Simulation summary

r2SCAN+D3(BJ)-ATM run on HfGeSe (P4/nmm), (100) surface, 7.4 Å film finished: ionization potential (IP) = 4.6 eV
SCAN+rVV10 run on GeO6Pd2, arsenic atom occupying an oxygen lattice site (next to 2 Ge and 1 Pd) in a sheet, sublattice concentration 1/30 (remark: doubtful) finished: ionization potential (IP) = 7.2 eV
LDA run on LaVO4 (I41/a), (001) surface, 5.9 Å film finished: ionization potential (IP) = 7.1 eV
r2SCAN+D3(BJ) run on 2H-SnS2 (P-3m1), sheet, 2 layers finished: ionization potential (IP) = 7.1 eV; vs lab value: SnS2 (P-3m1): ionisation energy 6.44 eV (single crystal, 300 K, slight surface contamination, possible band bending, XPS)
LDA run on Bi2Ga2Sb2Te9 (C2/m), atomically thin sheet, 2-layer slab finished: ionization potential (IP) = 5.0 eV
r2SCAN run on (11-20)-oriented BaGaIrO6 surface (P312), 10.4-Å-thick slab finished: ionization potential (IP) = 5.8 eV
HSE06 run on (110)-oriented CaO5TeZn surface (C2/c), 10.1-Å-thick slab finished: ionization potential (IP) = 7.2 eV
HSE06 run on (110)-oriented Hg3Se4Sn surface (Pmn2_1), 11.4-Å-thick slab finished: ionization potential (IP) = 5.0 eV
WC run on (101)-oriented AlAuS2 surface (P4_2/m), 12.5-Å-thick slab finished: ionization potential (IP) = 6.0 eV
SOGGA run on CsAlSe2 (C2/c), (001) surface, 11.1 Å film finished: ionization potential (IP) = 5.1 eV
r2SCAN+D3(BJ) run on Bi2SSb4Te8 (Cm), atomically thin sheet, 2-layer slab (remark: doubtful) finished: ionization potential (IP) = 5.0 eV
HSE06 run on CsInBr2 (C2/c), (001) surface, 13.3 Å film finished: ionization potential (IP) = 4.8 eV
TASK run on Br2CdO2Sn2, atomically thin sheet finished: ionization potential (IP) = 6.2 eV
PBEsol+D3(BJ) run on boron monoselenide (BSe) (R3m), atomically thin sheet, layer count 1 finished: ionization potential (IP) = 5.4 eV
r2SCAN run on (010)-oriented MgO3Zn2 surface (Pmn2_1), 9.6-Å-thick slab finished: ionization potential (IP) = 5.2 eV
optB86b-vdW run on AlPSZn, thin film exposing the (11-20) face, around 13 Å in thickness, indices relative to the ordered structure's axes, outermost P exchanged for N finished: ionization potential (IP) = 5.5 eV
HSE06 run on BaNiO2 (Cmcm), (100) surface, 8.4 Å film finished: ionization potential (IP) = 4.5 eV
TM run on BeZnTe2 (I-42d), (110) surface, 4.1 Å film finished: ionization potential (IP) = 5.6 eV
HISS run on MoSSe3W (P2/m), atomically thin sheet, 2-layer slab finished: ionization potential (IP) = 6.0 eV
PBEsol run on MgZnO2 (Pmma), (100) surface, 10.6 Å film finished: ionization potential (IP) = 5.2 eV
HSE06 run on (110)-oriented O5RuW surface (Amm2), 5.4-Å-thick slab finished: ionization potential (IP) = 7.3 eV
r2SCAN run on KPbF2Br (Cmcm), (100) surface, 8.9 Å film finished: ionization potential (IP) = 6.5 eV
r2SCAN run on Cd3Hg2SeTe4 (R3m), (11-20) surface, 4.5 Å film finished: ionization potential (IP) = 5.5 eV
PBEsol run on (010)-oriented Pb3STe3Zn surface (Amm2), 11.8-Å-thick slab finished: ionization potential (IP) = 4.8 eV
PBEsol run on (100)-oriented In2PSb surface (C2), 17.5-Å-thick slab finished: ionization potential (IP) = 4.7 eV
HSE06 run on CaSnO3 (Cmcm), (110) surface, 12.0 Å film finished: ionization potential (IP) = 6.6 eV; vs lab value: CaSnO3 (Pnma): ionisation energy 8.305 eV (film, 12 nm, in situ UPS)
HSE06 run on Br2S2Zr, chlorine atom occupying a bromine lattice site in a sheet, Cl doping level: 6.25% (remark: doubtful: the result may have an error that comes from the set-up or the analysis) finished: ionization potential (IP) = 6.8 eV
HSE06 run on (100)-oriented AlAs3B2 surface (I-4m2), 8.9-Å-thick slab finished: ionization potential (IP) = 4.8 eV
HSE06+D3(BJ) run on AsP (P21/m), sheet, 1 layer finished: ionization potential (IP) = 6.0 eV
r2SCAN run on FrNaH2 (P4/nmm), (100) surface, 13.5 Å film finished: ionization potential (IP) = 3.8 eV
PBEsol run on RbRuF6, (11-20) film, about 8 Å thick, with Cl for the outermost F finished: ionization potential (IP) = 7.1 eV
HSE06 run on InAl2B2As5 (R3m), (11-20) surface, 7.6 Å film finished: ionization potential (IP) = 5.5 eV